Relaxed structures from a DFT study of Br on Sb's site in AlSb (F-43m)

They can include metastable forms and reference structures, such as a clean host or a free molecule. Learned potentials proposed many of the starting structures, and made any amorphous part.

A periodic cell (Al27BrSb26, charge +2), relaxed in r2SCAN+rVV10:
54
Lattice="9.2372 0 -9.2372 0 9.2372 -9.2372 9.2372 9.2372 0" pbc="T T T"
Br 10.859 10.633 -17.056
Sb 13.867 13.843 -16.914
Sb 16.955 16.929 -16.921
Sb 10.757 7.685 -13.873
Sb 13.873 10.805 -13.863
Sb 16.941 13.863 -13.863
Sb 13.882 16.928 -13.876
Sb 7.678 10.727 -13.837
Sb 10.856 13.879 -13.823
Al 6.17 6.157 -12.328
Al 9.273 9.238 -12.298
Al 12.329 12.284 -12.28
Sb 10.748 4.606 -10.793
Sb 7.716 7.69 -10.8
Sb 13.857 7.692 -10.779
Sb 4.639 10.714 -10.803
Sb 10.785 10.771 -10.76
Sb 16.947 10.798 -10.793
Sb 7.707 13.842 -10.778
Sb 13.878 13.853 -10.794
Sb 10.833 16.905 -10.803
Al 9.262 6.183 -9.246
Al 6.208 9.226 -9.243
Al 12.32 9.22 -9.244
Al 9.237 12.304 -9.239
Al 15.364 12.277 -9.249
Al 12.316 15.339 -9.243
Sb 7.665 4.636 -7.773
Sb 4.638 7.666 -7.758
Sb 10.781 7.705 -7.702
Sb 7.711 10.77 -7.702
Sb 13.836 10.769 -7.707
Sb 10.781 13.829 -7.706
Al 12.329 6.184 -6.185
Al 9.242 9.232 -6.168
Al 15.379 9.239 -6.196
Al 6.197 12.309 -6.169
Al 12.317 12.307 -6.162
Al 9.253 15.359 -6.178
Al 6.154 6.154 -6.147
Al 3.209 9.113 -6.083
Al 8.977 3.364 -5.892
Sb 4.617 4.607 -4.628
Sb 7.71 7.69 -4.635
Sb 10.779 10.768 -4.64
Al 6.15 3.09 -3.073
Al 3.101 6.148 -3.082
Al 9.223 6.154 -3.078
Al 6.167 9.198 -3.087
Al 12.32 9.225 -3.135
Al 9.246 12.304 -3.123
Al 3.193 3.142 -0.123
Al 9.188 9.131 -0.115
Al 6.164 6.149 -0.026

A periodic cell (Al27BrSb26), relaxed in r2SCAN+rVV10 with forces of up to 0.11 eV/Å left:
54
Lattice="9.2372 0 -9.2372 0 9.2372 -9.2372 9.2372 9.2372 0" pbc="T T T"
Br 10.78 10.596 -16.954
Sb 13.861 13.855 -16.953
Sb 16.935 16.923 -16.918
Al 6.162 9.245 -15.388
Al 12.325 15.386 -15.403
Sb 10.765 7.694 -13.86
Sb 7.702 10.793 -13.861
Sb 13.859 10.783 -13.868
Sb 10.772 13.849 -13.876
Sb 16.943 13.845 -13.859
Sb 13.864 16.93 -13.862
Al 6.171 6.156 -12.323
Al 3.097 9.241 -12.327
Al 9.237 9.252 -12.321
Al 12.312 12.321 -12.329
Sb 10.803 4.619 -10.78
Sb 7.714 7.694 -10.786
Sb 13.861 7.7 -10.785
Sb 4.628 10.785 -10.787
Sb 10.786 10.779 -10.783
Sb 16.95 10.786 -10.785
Sb 13.872 13.845 -10.791
Sb 7.698 13.856 -10.79
Sb 10.802 16.916 -10.796
Al 6.175 9.244 -9.258
Al 9.234 12.313 -9.254
Al 6.174 3.084 -9.233
Al 9.256 6.152 -9.243
Al 12.325 9.239 -9.242
Al 12.326 15.368 -9.248
Sb 7.715 4.621 -7.698
Sb 4.635 7.686 -7.733
Sb 10.79 7.697 -7.703
Sb 7.705 10.776 -7.704
Sb 13.868 10.778 -7.705
Sb 10.782 13.839 -7.708
Al 3.09 3.073 -6.163
Al 6.158 6.152 -6.171
Al 9.243 9.23 -6.167
Al 6.163 12.319 -6.176
Al 9.249 15.371 -6.164
Al 9.197 3.084 -6.139
Al 3.145 9.131 -6.12
Sb 4.62 4.623 -4.63
Sb 7.702 7.691 -4.632
Sb 10.784 10.771 -4.629
Al 0.029 3.084 -3.084
Al 6.156 3.079 -3.091
Al 9.239 6.147 -3.092
Al 3.087 6.16 -3.093
Al 6.168 9.225 -3.088
Al 3.13 3.089 -0.051
Al 9.186 9.13 -0.067
Al 6.167 6.158 -0.013

A periodic cell (Al27BrSb26, charge +1, net moment 1 μB), relaxed in r2SCAN+rVV10 with forces of up to 0.15 eV/Å left:
54
Lattice="9.2372 0 -9.2372 0 9.2372 -9.2372 9.2372 9.2372 0" pbc="T T T"
Br 10.792 10.647 -16.978
Sb 13.868 13.855 -16.927
Sb 16.941 16.921 -16.914
Sb 10.753 7.685 -13.865
Sb 7.694 10.762 -13.851
Sb 13.862 10.795 -13.866
Sb 10.806 13.863 -13.851
Sb 16.938 13.851 -13.86
Sb 13.87 16.932 -13.862
Al 6.168 6.156 -12.324
Al 9.246 9.241 -12.309
Al 12.32 12.311 -12.305
Sb 10.764 4.619 -10.795
Sb 7.706 7.694 -10.789
Sb 13.859 7.69 -10.787
Sb 4.637 10.755 -10.797
Sb 10.789 10.77 -10.779
Sb 16.947 10.796 -10.783
Sb 7.707 13.847 -10.782
Sb 13.874 13.851 -10.787
Sb 10.813 16.917 -10.791
Al 9.243 12.302 -9.251
Al 9.249 6.17 -9.243
Al 6.187 9.239 -9.247
Al 12.325 9.226 -9.247
Al 15.391 12.309 -9.233
Al 12.321 15.358 -9.242
Sb 7.698 4.628 -7.721
Sb 4.632 7.685 -7.738
Sb 10.789 7.697 -7.706
Sb 7.713 10.771 -7.704
Sb 13.857 10.767 -7.709
Sb 10.784 13.83 -7.709
Al 6.157 6.153 -6.154
Al 12.326 6.169 -6.166
Al 9.247 9.226 -6.172
Al 15.39 9.24 -6.165
Al 6.181 12.309 -6.174
Al 12.325 12.301 -6.168
Al 9.25 15.357 -6.173
Al 9.149 3.155 -6.072
Al 3.155 9.135 -6.104
Sb 4.618 4.611 -4.632
Sb 7.706 7.694 -4.634
Sb 10.783 10.766 -4.639
Al 6.161 3.089 -3.088
Al 3.095 6.151 -3.093
Al 9.227 6.153 -3.086
Al 6.167 9.212 -3.087
Al 12.325 9.237 -3.106
Al 9.254 12.306 -3.109
Al 3.17 3.137 -0.101
Al 9.186 9.141 -0.073
Al 6.167 6.151 -0.023

A periodic cell (Al27BrSb26, charge +2), relaxed in r2SCAN+rVV10:
54
Lattice="9.2372 0 -9.2372 0 9.2372 -9.2372 9.2372 9.2372 0" pbc="T T T"
Br 10.8 10.636 -16.931
Sb 13.901 13.866 -16.874
Sb 16.966 16.917 -16.886
Al 15.398 18.471 -15.398
Sb 10.768 7.674 -13.843
Sb 7.718 10.726 -13.83
Sb 13.893 10.802 -13.838
Sb 10.865 13.871 -13.82
Sb 16.952 13.86 -13.843
Sb 13.89 16.937 -13.841
Al 6.186 6.161 -12.307
Al 9.284 9.233 -12.272
Al 6.187 12.326 -12.309
Al 12.351 12.299 -12.269
Al 9.24 15.389 -12.304
Sb 10.76 4.637 -10.801
Sb 7.717 7.7 -10.772
Sb 13.885 7.699 -10.761
Sb 4.655 10.73 -10.786
Sb 10.809 10.775 -10.753
Sb 16.975 10.802 -10.771
Sb 7.727 13.842 -10.762
Sb 13.898 13.858 -10.771
Sb 10.838 16.911 -10.77
Al 9.275 6.196 -9.23
Al 6.212 9.239 -9.215
Al 12.347 9.235 -9.228
Al 9.266 12.306 -9.228
Al 15.399 12.294 -9.232
Al 12.336 15.346 -9.223
Al 6.191 15.391 -9.246
Sb 7.718 4.624 -7.746
Sb 4.65 7.674 -7.73
Sb 10.808 7.712 -7.692
Sb 7.74 10.773 -7.689
Sb 13.878 10.77 -7.693
Sb 10.808 13.825 -7.688
Al 3.114 3.065 -6.152
Al 12.341 6.197 -6.154
Al 9.269 9.234 -6.154
Al 6.219 12.297 -6.151
Al 9.275 15.346 -6.156
Al 6.192 6.147 -6.139
Al 3.204 9.117 -6.051
Al 9.112 3.238 -5.984
Sb 4.648 4.607 -4.621
Sb 7.735 7.693 -4.624
Sb 10.806 10.773 -4.628
Al 3.142 6.158 -3.079
Al 6.199 9.201 -3.069
Al 12.325 9.232 -3.1
Al 9.269 12.302 -3.111
Al 3.265 3.247 -0.162
Al 9.19 9.136 -0.065

A periodic cell (Al27BrSb26, charge +2), relaxed in r2SCAN+rVV10:
54
Lattice="9.2372 0 -9.2372 0 9.2372 -9.2372 9.2372 9.2372 0" pbc="T T T"
Br 10.75 10.6 -16.874
Sb 16.949 16.914 -16.875
Sb 13.915 13.883 -16.848
Sb 10.75 7.688 -13.84
Sb 7.699 10.732 -13.82
Sb 13.876 10.8 -13.838
Sb 10.852 13.872 -13.817
Sb 16.951 13.858 -13.821
Sb 13.884 16.941 -13.823
Al 6.181 6.162 -12.291
Al 9.27 9.241 -12.263
Al 6.181 12.343 -12.309
Al 12.341 12.3 -12.265
Al 9.235 15.396 -12.299
Sb 10.739 4.646 -10.796
Sb 7.71 7.707 -10.757
Sb 13.867 7.693 -10.755
Sb 4.659 10.738 -10.787
Sb 16.961 10.792 -10.754
Sb 7.726 13.848 -10.754
Sb 13.886 13.859 -10.764
Sb 10.828 16.923 -10.759
Sb 10.803 10.775 -10.744
Al 9.191 18.375 -9.275
Al 9.261 6.198 -9.213
Al 6.205 9.248 -9.203
Al 12.338 9.232 -9.218
Al 9.261 12.309 -9.22
Al 15.384 12.292 -9.224
Al 6.189 15.4 -9.241
Al 12.328 15.354 -9.218
Sb 7.695 4.629 -7.735
Sb 4.627 7.695 -7.723
Sb 10.8 7.709 -7.68
Sb 7.738 10.776 -7.678
Sb 13.864 10.772 -7.682
Sb 10.797 13.836 -7.681
Al 3.099 3.07 -6.147
Al 6.167 6.162 -6.137
Al 12.334 6.202 -6.137
Al 3.158 9.145 -6.068
Al 9.258 9.228 -6.143
Al 15.386 9.237 -6.15
Al 6.221 12.294 -6.132
Al 9.261 15.348 -6.144
Al 9.094 3.239 -5.981
Sb 4.632 4.615 -4.617
Sb 7.718 7.694 -4.615
Sb 10.794 10.774 -4.622
Al 3.115 6.167 -3.082
Al 6.178 9.2 -3.062
Al 12.316 9.24 -3.09
Al 9.258 12.288 -3.093
Al 3.328 3.325 -0.203

A periodic cell (Al27BrSb26), relaxed in r2SCAN+rVV10:
54
Lattice="9.2372 0 -9.2372 0 9.2372 -9.2372 9.2372 9.2372 0" pbc="T T T"
Br 10.759 9.766 -16.871
Sb 13.828 13.901 -16.869
Sb 16.865 16.794 -16.914
Al 6.295 9.33 -15.395
Al 12.421 15.554 -15.317
Sb 7.958 10.977 -14.098
Sb 13.832 10.737 -13.9
Sb 10.864 13.928 -13.886
Sb 10.774 7.552 -13.759
Sb 16.923 13.825 -13.828
Sb 13.959 17.11 -13.803
Al 9.259 9.332 -12.432
Al 9.238 15.343 -12.356
Al 9.277 3.094 -12.287
Al 6.19 6.21 -12.327
Al 6.18 12.22 -12.319
Al 12.332 12.323 -12.349
Al 3.147 9.344 -12.225
Sb 7.657 7.884 -10.859
Sb 10.853 16.841 -10.863
Sb 13.882 7.702 -10.773
Sb 10.814 10.78 -10.805
Sb 7.705 13.813 -10.803
Sb 13.922 13.833 -10.823
Sb 10.731 4.686 -10.723
Sb 17.017 10.76 -10.717
Sb 4.403 10.989 -10.542
Al 9.13 18.122 -9.371
Al 9.177 6.336 -9.318
Al 6.085 9.354 -9.274
Al 9.26 12.299 -9.256
Al 6.117 15.307 -9.273
Al 12.356 15.323 -9.259
Al 6.215 3.101 -9.223
Al 12.346 9.258 -9.235
Al 11.727 3.358 -8.636
Sb 7.755 4.704 -7.757
Sb 4.729 7.595 -7.755
Sb 10.804 7.732 -7.696
Sb 7.708 10.79 -7.698
Sb 13.909 10.791 -7.707
Sb 10.809 13.817 -7.707
Al 9.742 3.324 -6.645
Al 3.118 3.066 -6.15
Al 9.268 9.265 -6.158
Al 6.151 12.313 -6.168
Al 9.252 15.314 -6.154
Al 6.226 6.117 -6.131
Al 3.244 8.863 -6.018
Sb 4.671 4.582 -4.603
Sb 7.731 7.71 -4.617
Sb 10.803 10.791 -4.596
Al 6.194 9.237 -3.069
Al 3.143 6.075 -3.01

A periodic cell (Al27BrSb26, charge +2), relaxed in r2SCAN+rVV10 with forces of up to 0.10 eV/Å left:
54
Lattice="9.2372 0 -9.2372 0 9.2372 -9.2372 9.2372 9.2372 0" pbc="T T T"
Br 10.831 10.667 -16.987
Sb 13.89 13.847 -16.887
Sb 16.955 16.922 -16.907
Sb 10.772 7.682 -13.85
Sb 16.961 13.873 -13.855
Sb 13.891 16.937 -13.86
Sb 7.702 10.736 -13.836
Sb 13.897 10.819 -13.841
Sb 10.86 13.872 -13.824
Al 6.189 6.168 -12.321
Al 9.281 9.243 -12.288
Al 6.167 12.32 -12.302
Al 12.345 12.302 -12.268
Al 9.232 15.385 -12.312
Sb 10.76 4.608 -10.784
Sb 7.729 7.699 -10.786
Sb 13.876 7.691 -10.769
Sb 4.644 10.721 -10.779
Sb 10.808 10.772 -10.756
Sb 16.949 10.819 -10.79
Sb 7.722 13.836 -10.769
Sb 13.892 13.873 -10.783
Sb 10.836 16.912 -10.789
Al 6.176 15.376 -9.255
Al 9.271 6.183 -9.239
Al 6.219 9.229 -9.231
Al 12.337 9.22 -9.233
Al 9.26 12.3 -9.233
Al 15.377 12.299 -9.236
Al 12.328 15.353 -9.227
Sb 7.695 4.633 -7.754
Sb 4.654 7.672 -7.736
Sb 10.8 7.697 -7.695
Sb 7.736 10.765 -7.694
Sb 13.861 10.769 -7.703
Sb 10.8 13.827 -7.698
Al 3.102 3.064 -6.158
Al 12.344 6.184 -6.164
Al 9.266 9.226 -6.161
Al 15.394 9.242 -6.176
Al 6.228 12.305 -6.159
Al 9.277 15.363 -6.174
Al 6.177 6.146 -6.132
Al 9.084 3.273 -5.976
Al 3.232 9.116 -6.045
Sb 4.634 4.602 -4.618
Sb 7.727 7.694 -4.627
Sb 10.799 10.768 -4.634
Al 3.122 6.142 -3.07
Al 6.184 9.2 -3.077
Al 12.333 9.23 -3.115
Al 9.266 12.307 -3.121
Al 3.201 3.158 -0.093
Al 9.157 9.124 -0.122

A periodic cell (Al27BrSb26, charge +2), relaxed in r2SCAN+rVV10:
54
Lattice="9.2372 0 -9.2372 0 9.2372 -9.2372 9.2372 9.2372 0" pbc="T T T"
Br 10.784 10.671 -16.968
Sb 13.882 13.859 -16.893
Sb 16.941 16.917 -16.91
Sb 10.749 7.679 -13.864
Sb 7.694 10.73 -13.853
Sb 13.874 10.81 -13.857
Sb 16.94 13.863 -13.859
Sb 13.872 16.935 -13.858
Sb 10.842 13.865 -13.84
Al 6.167 6.157 -12.324
Al 9.259 9.234 -12.297
Al 12.327 12.297 -12.283
Sb 10.737 4.621 -10.807
Sb 7.7 7.696 -10.793
Sb 13.857 7.689 -10.782
Sb 4.636 10.729 -10.799
Sb 10.788 10.766 -10.771
Sb 16.936 10.805 -10.794
Sb 7.71 13.839 -10.781
Sb 13.871 13.861 -10.786
Sb 10.82 16.913 -10.791
Al 9.249 6.186 -9.247
Al 6.196 9.235 -9.236
Al 12.322 9.223 -9.246
Al 9.245 12.299 -9.247
Al 15.367 12.294 -9.244
Al 12.312 15.35 -9.236
Sb 7.686 4.625 -7.759
Sb 4.63 7.678 -7.746
Sb 10.786 7.699 -7.707
Sb 7.72 10.767 -7.705
Sb 13.847 10.764 -7.711
Sb 10.783 13.824 -7.707
Al 12.326 6.188 -6.169
Al 9.248 9.225 -6.173
Al 15.376 9.235 -6.181
Al 6.207 12.3 -6.168
Al 12.324 12.3 -6.168
Al 9.255 15.351 -6.179
Al 6.162 6.149 -6.149
Al 3.193 9.121 -6.065
Al 9.095 3.235 -6.011
Sb 4.62 4.603 -4.634
Sb 7.711 7.692 -4.638
Sb 10.78 10.766 -4.645
Al 6.164 3.088 -3.088
Al 3.106 6.148 -3.092
Al 9.222 6.148 -3.087
Al 6.166 9.198 -3.09
Al 12.311 9.234 -3.119
Al 9.246 12.297 -3.126
Al 3.223 3.21 -0.146
Al 9.152 9.126 -0.108
Al 6.167 6.147 -0.03

A periodic cell (Al64BrSb63, charge +2), relaxed in r2SCAN+rVV10:
128
Lattice="-12.3163 0 12.3163 0 12.3163 12.3163 -12.3163 12.3163 0" pbc="T T T"
Al -3.108 6.18 3.103
Al -6.152 9.225 3.097
Al -9.117 12.198 3.16
Al -0.26 3.35 3.337
Sb -4.634 4.617 4.622
Sb -7.705 7.691 4.617
Sb -10.804 10.778 4.611
Sb -13.884 13.817 4.649
Al -3.106 3.097 6.185
Al -6.165 6.16 6.167
Al -0.024 6.181 6.186
Al -15.387 9.241 6.15
Al -9.222 9.235 6.162
Al -3.09 9.237 6.169
Al -12.295 12.325 6.194
Al -6.154 12.302 6.165
Al -9.236 15.383 6.202
Sb -7.707 4.611 7.696
Sb -10.781 7.694 7.69
Sb -4.626 7.695 7.703
Sb -13.847 10.773 7.693
Sb -7.702 10.781 7.706
Sb -16.942 13.842 7.704
Sb -10.775 13.86 7.728
Sb -13.86 16.934 7.714
Al -6.153 3.09 9.23
Al -9.227 6.159 9.235
Al -3.09 6.161 9.245
Al -12.308 9.237 9.236
Al -6.159 9.233 9.239
Al -0.018 9.228 9.232
Al -15.384 12.312 9.236
Al -3.08 12.299 9.239
Al -6.162 15.387 9.241
Al -9.241 18.462 9.244
Al -9.235 12.31 9.257
Al -12.325 15.398 9.258
Sb -10.815 4.614 10.775
Sb -13.86 7.702 10.767
Sb -7.705 7.7 10.782
Sb -16.925 10.768 10.767
Sb -10.785 10.777 10.783
Sb -4.627 10.781 10.782
Sb -19.998 13.81 10.758
Sb -13.857 13.848 10.783
Sb -7.704 13.861 10.784
Sb -16.936 16.927 10.785
Sb -10.776 16.93 10.786
Sb -13.854 20.008 10.782
Al -9.124 3.163 12.194
Al -0.056 12.221 12.214
Al -12.307 6.2 12.317
Al -6.157 6.161 12.305
Al -15.394 9.234 12.317
Al -9.236 9.249 12.315
Al -3.078 9.24 12.301
Al -18.431 12.314 12.316
Al -12.32 12.313 12.323
Al -6.176 12.311 12.315
Al -15.386 15.394 12.315
Al -9.248 15.385 12.326
Al -3.122 15.382 12.312
Al -12.322 18.46 12.316
Al -6.166 18.461 12.319
Al -9.238 21.508 12.313
Sb -13.894 4.653 13.805
Sb -16.947 7.698 13.845
Sb -19.995 10.754 13.813
Br -23.01 13.735 13.753
Sb -10.78 7.723 13.859
Sb -13.865 10.775 13.853
Sb -7.704 10.777 13.863
Sb -10.784 13.846 13.862
Sb -16.916 13.854 13.858
Sb -4.645 13.86 13.855
Sb -20.018 16.927 13.888
Sb -13.855 16.927 13.858
Sb -7.707 16.928 13.854
Sb -16.925 20.014 13.855
Sb -10.776 19.993 13.855
Sb -13.841 23.101 13.88
Al -9.238 6.199 15.385
Al -6.155 9.238 15.386
Al -12.328 9.25 15.4
Al -15.388 12.31 15.399
Al -9.247 12.31 15.399
Al -3.111 12.323 15.375
Al -18.438 15.393 15.392
Al -12.318 15.388 15.392
Al -6.178 15.397 15.402
Al -15.389 18.468 15.389
Al -9.237 18.459 15.399
Al -12.312 21.519 15.388
Sb -13.861 7.708 16.938
Sb -16.934 10.779 16.933
Sb -10.78 10.77 16.939
Sb -7.705 13.847 16.933
Sb -20.015 13.888 16.93
Sb -13.859 13.857 16.929
Sb -16.93 16.943 16.939
Sb -10.782 16.926 16.93
Sb -20.003 20.018 16.937
Sb -13.858 20.008 16.934
Sb -16.929 23.089 16.926
Sb -23.044 16.969 16.972
Al -9.239 9.233 18.469
Al -12.324 12.312 18.461
Al -6.158 12.313 18.462
Al -15.392 15.392 18.467
Al -9.237 15.394 18.463
Al -18.468 18.479 18.476
Al -12.313 18.468 18.465
Sb -13.854 10.779 20.01
Sb -16.928 13.861 20.016
Sb -10.78 13.853 19.993
Sb -20.003 16.941 20.017
Sb -13.863 16.942 20.004
Sb -23.083 20.016 20.025
Sb -16.927 20.023 20.006
Sb -20.004 23.083 20.001
Al -9.238 12.311 21.507
Al -12.319 15.39 21.514
Al -15.396 18.478 21.546
Al -18.471 21.549 21.549
Sb -13.847 13.884 23.097
Sb -16.939 16.942 23.082
Sb -20.005 20.003 23.083
Sb -23.052 23.073 23.074

A periodic cell (Al64BrSb63), relaxed in r2SCAN+rVV10:
128
Lattice="-12.3163 0 12.3163 0 12.3163 12.3163 -12.3163 12.3163 0" pbc="T T T"
Al -6.151 3.071 3.082
Al -3.068 6.157 3.092
Al -6.116 9.163 3.1
Al -15.306 12.408 3.094
Al -9.112 11.953 3.216
Sb -13.577 14.036 4.333
Sb -4.597 4.597 4.619
Sb -7.69 7.651 4.638
Sb -10.825 10.653 4.716
Al -15.289 15.341 6.046
Al -0.018 6.153 6.14
Al -6.191 12.309 6.141
Al -12.339 12.408 6.062
Al -9.247 3.077 6.178
Al -6.149 6.107 6.182
Al -9.229 9.153 6.218
Al -3.094 9.241 6.172
Al -15.4 9.269 6.154
Al -18.461 12.342 6.183
Sb -13.859 10.858 7.638
Sb -7.712 4.6 7.736
Sb -10.808 7.665 7.742
Sb -4.626 7.682 7.701
Sb -7.709 10.766 7.698
Sb -16.947 13.922 7.701
Sb -10.783 13.858 7.678
Sb -13.86 16.911 7.67
Al -15.402 6.193 9.236
Al -6.158 9.235 9.235
Al -18.485 9.262 9.242
Al -12.328 9.316 9.191
Al -15.43 12.342 9.214
Al -9.241 12.328 9.227
Al -12.326 15.385 9.227
Al -15.424 18.422 9.222
Al -9.237 18.448 9.221
Al -12.341 21.478 9.191
Al -12.307 3.088 9.267
Al -9.241 6.15 9.273
Al -3.065 12.312 9.269
Al -21.538 12.412 9.336
Al -18.604 15.34 9.361
Sb -13.921 7.834 10.726
Sb -10.844 4.687 10.808
Sb -7.71 7.719 10.785
Sb -10.783 10.805 10.775
Sb -4.623 10.768 10.786
Sb -17.004 10.857 10.782
Sb -13.879 13.859 10.771
Sb -7.693 13.862 10.765
Sb -16.977 16.914 10.786
Sb -10.782 16.919 10.768
Sb -13.881 19.966 10.763
Sb -20.315 14.043 11.07
Al -12.398 6.293 12.249
Al -12.458 24.272 12.184
Al -15.377 3.094 12.337
Al -6.2 6.146 12.314
Al -15.457 9.314 12.318
Al -9.25 9.261 12.324
Al -12.333 12.333 12.316
Al -6.155 12.329 12.315
Al -18.582 12.412 12.295
Al -15.42 15.39 12.321
Al -9.241 15.386 12.313
Al -12.333 18.443 12.311
Al -6.146 18.447 12.311
Al -15.46 21.469 12.303
Al -9.235 21.482 12.309
Al -9.828 3.356 12.898
Sb -13.85 4.699 13.807
Sb -16.911 7.67 13.84
Sb -19.93 10.661 13.815
Sb -10.785 7.718 13.857
Sb -13.871 10.798 13.863
Sb -7.703 10.805 13.856
Br -23.112 12.826 13.872
Sb -16.965 13.855 13.86
Sb -10.788 13.863 13.861
Sb -4.603 13.859 13.854
Sb -13.877 16.923 13.864
Sb -7.695 16.919 13.854
Sb -20.052 17.001 13.916
Sb -16.985 19.979 13.88
Sb -10.783 19.969 13.857
Sb -13.957 22.97 13.898
Al -11.807 3.341 14.876
Al -12.321 9.256 15.395
Al -6.118 9.315 15.399
Al -15.416 12.326 15.403
Al -9.243 12.335 15.407
Al -18.512 15.4 15.38
Al -12.332 15.393 15.405
Al -15.426 18.448 15.409
Al -9.237 18.443 15.406
Al -12.333 21.479 15.406
Al -9.178 6.291 15.468
Sb -13.864 7.721 16.939
Sb -16.948 10.77 16.938
Sb -10.79 10.799 16.944
Sb -20.085 13.834 16.878
Sb -13.875 13.861 16.949
Sb -7.698 13.864 16.95
Sb -23.05 17.011 16.92
Sb -16.884 23.175 16.93
Sb -16.976 16.918 16.95
Sb -10.792 16.925 16.952
Sb -13.889 19.981 16.961
Sb -19.97 20.149 16.99
Al -9.245 9.312 18.529
Al -12.328 12.328 18.49
Al -21.58 15.407 18.451
Al -15.417 15.395 18.488
Al -18.482 18.509 18.474
Al -12.336 18.451 18.499
Sb -13.861 10.773 20.026
Sb -16.943 13.832 20.019
Sb -10.786 13.858 20.038
Sb -20.008 16.924 19.985
Sb -13.879 16.919 20.045
Sb -23.083 19.985 19.984
Sb -16.942 20.044 20.012
Sb -20.025 23.171 20.076
Al -18.47 15.399 21.542
Sb -23.056 22.979 23.003
Sb -16.911 16.924 23.078
Sb -19.998 19.977 23.072
Sb -13.803 13.839 23.16

A periodic cell (Al64BrSb63, charge +1, net moment 1 μB), relaxed in r2SCAN+rVV10:
128
Lattice="-12.3163 0 12.3163 0 12.3163 12.3163 -12.3163 12.3163 0" pbc="T T T"
Al -6.156 6.155 0.007
Al -6.161 3.083 3.088
Al -3.083 6.171 3.087
Al -6.158 9.239 3.083
Al -9.157 12.213 3.15
Al -0.113 3.186 3.194
Sb -4.622 4.63 4.618
Sb -7.704 7.703 4.613
Sb -10.806 10.771 4.618
Sb -13.874 13.84 4.637
Al -9.232 3.082 6.153
Al -3.086 3.1 6.166
Al -6.162 6.169 6.158
Al -0.01 6.171 6.163
Al -15.39 9.235 6.161
Al -9.236 9.238 6.157
Al -18.467 12.319 6.167
Al -12.315 12.323 6.178
Al -6.164 12.317 6.157
Al -9.243 15.392 6.176
Sb -7.705 4.628 7.696
Sb -10.784 7.701 7.696
Sb -4.622 7.71 7.695
Sb -13.857 10.779 7.702
Sb -7.704 10.782 7.693
Sb -16.936 13.867 7.705
Sb -10.78 13.859 7.712
Sb -13.856 16.945 7.704
Al -6.158 3.1 9.235
Al -15.39 6.158 9.241
Al -9.235 6.168 9.236
Al -3.083 6.172 9.237
Al -18.469 9.233 9.238
Al -12.314 9.243 9.241
Al -6.158 9.247 9.234
Al -0.009 9.235 9.233
Al -15.395 12.324 9.239
Al -9.236 12.318 9.243
Al -3.076 12.317 9.243
Al -12.323 15.401 9.244
Al -6.158 15.397 9.245
Al -9.238 18.468 9.236
Sb -10.801 4.625 10.77
Sb -13.852 7.7 10.778
Sb -7.701 7.709 10.775
Sb -16.928 10.774 10.774
Sb -10.777 10.783 10.78
Sb -4.618 10.784 10.78
Sb -19.999 13.83 10.76
Sb -13.855 13.857 10.782
Sb -7.697 13.856 10.781
Sb -16.937 16.947 10.78
Sb -10.772 16.929 10.777
Sb -13.852 20.015 10.784
Al -9.128 3.175 12.201
Al -0.065 12.22 12.239
Al -12.314 6.176 12.325
Al -6.163 6.169 12.31
Al -15.39 9.24 12.32
Al -9.236 9.247 12.317
Al -3.082 9.238 12.31
Al -18.451 12.317 12.316
Al -12.313 12.322 12.322
Al -6.164 12.314 12.319
Al -15.394 15.402 12.31
Al -9.237 15.392 12.321
Al -3.095 15.391 12.327
Al -12.319 18.46 12.313
Al -9.238 21.519 12.313
Sb -13.868 4.63 13.841
Sb -20.009 10.764 13.823
Br -23.07 13.742 13.816
Sb -16.936 7.704 13.854
Sb -10.776 7.712 13.857
Sb -13.852 10.782 13.856
Sb -7.697 10.779 13.863
Sb -16.922 13.856 13.853
Sb -10.775 13.858 13.865
Sb -4.631 13.855 13.862
Sb -20.012 16.94 13.876
Sb -13.86 16.932 13.858
Sb -7.697 16.93 13.857
Sb -16.936 20.018 13.859
Sb -10.777 19.993 13.854
Sb -13.856 23.088 13.879
Al -9.245 6.175 15.394
Al -12.317 9.246 15.399
Al -6.159 9.239 15.399
Al -15.39 12.317 15.398
Al -9.234 12.32 15.4
Al -3.097 12.319 15.397
Al -18.459 15.389 15.389
Al -12.321 15.395 15.398
Al -15.4 18.47 15.394
Al -9.235 18.464 15.398
Al -12.316 21.523 15.391
Sb -13.858 7.709 16.936
Sb -16.942 10.787 16.932
Sb -10.77 10.778 16.936
Sb -20.025 13.873 16.925
Sb -13.86 13.861 16.938
Sb -7.691 13.852 16.943
Sb -16.939 16.931 16.936
Sb -10.779 16.93 16.935
Sb -20.011 20.01 16.937
Sb -13.86 20.005 16.937
Sb -16.933 23.09 16.942
Sb -23.077 16.948 16.951
Al -15.4 9.248 18.475
Al -9.237 9.235 18.473
Al -12.318 12.315 18.466
Al -15.4 15.393 18.478
Al -18.473 18.473 18.477
Al -12.316 18.469 18.475
Sb -13.855 10.786 20.016
Sb -16.939 13.858 20.021
Sb -10.774 13.854 19.999
Sb -20.01 16.932 20.014
Sb -13.857 16.933 20.017
Sb -23.089 20.016 20.018
Sb -16.929 20.01 20.015
Sb -20.007 23.085 20.012
Al -9.239 12.314 21.529
Al -12.311 15.388 21.534
Sb -13.846 13.875 23.105
Sb -16.93 16.938 23.097
Sb -20.006 20.002 23.088
Sb -23.067 23.079 23.085
